Calculated properties

We ran PBE+D3(BJ) on a two-dimensional (2D) nanosheet of rhombohedral Sb<sub>2</sub>Te<sub>3</sub> (R-3m, No. 166) (thickness 1 layer) and found that its calculated lowest direct band-gap energy E<sub>dir</sub> is 0.969 eV.

When rhombohedral NaBiS<sub>2</sub> (11-20) (R-3m, No. 166) (d<sub>slab</sub> = 6.0 Å) is calculated with PBE+D3(BJ) (remark: doubtful: it includes the strain energy of another functional's geometry), the E<sub>surf</sub> is 0.9 J m⁻².

We ran GGA-PBE on Zr4PtPd3Si4 (Pm) and found that its lattice constant a is 6.652 Å, its b-axis length is 3.915 Å, its c-axis length is 7.642 Å, its ρ<sub>calc</sub> is 8.274 g/cc, its mean nearest-neighbour distance is 2.587 Å and its lattice parameter β (conventional cell) is 90.13 deg.

We ran GGA-PBE on the (11-20) surface of wurtzite InN (P63mc) (5.4 Å film) and found that its E<sub>surf</sub> is 1.3 J m⁻².

When Sn<sub>In</sub> in 3R-CuInO<sub>2</sub> (1 of 7 replaced) is calculated with BLYP (remark: doubtful: it includes the strain energy of another functional's geometry), the substitution energy E<sub>sub</sub> is 0.7 eV.

When Bi substituting for Sb in pyrite-type PtSb2 (Pa-3) (12.5% Bi) is calculated with TPSS, the density of states within about 0.4 eV of the Fermi energy is 0.216 states/eV per atom.

When the neutral O interstitial (O_i) in aluminum trichloride (#12) (in-plane strain: -1.5% biaxial, plane: (001), cell size: 32 atoms, μ_Al at the Al-rich limit) is calculated with r²SCAN+D4 (remark: doubtful: it includes the strain energy of another functional's geometry), the defect formation enthalpy ΔH<sub>f</sub> is 0.0 eV.

We ran HSE06 hybrid DFT on rhombohedral Al<sub>2</sub>O<sub>3</sub> (R3m, No. 160) and found that its calculated widest gap in the density of states around E<sub>F</sub> is 6.062 eV and its calculated energy of the lowest unoccupied state relative to the highest occupied state is 6.062 eV. Measurements on Al2O3 (phase not stated) find a band gap of 8.7 eV.

We ran MACE-MPA-0 (machine-learned potential) on tetragonal Pd<sub>8</sub>PI (P-4, No. 81) and found that its mean atomic volume is 17 Å³ per atom.

When orthorhombic FeNiF<sub>4</sub> (Cmmm, No. 65) is calculated with GGA-PBEsol, the calculated energy gap is 0.0 eV.

We ran GGA-PBEsol on cubic BaSnO<sub>3</sub> and found that its mean atomic volume is 14 Å³ per atom. In experiments on BaSnO3 (Pm-3m), the volume is 13.87 Å³/atom (diffraction).

When the (111) surface of delta′-LiAl3 (Pm-3m) (11.6 Å film) is calculated with GGA-PBE (remark: doubtful: it includes the strain energy of another functional's geometry), the E<sub>surf</sub> is 0.8 J m⁻².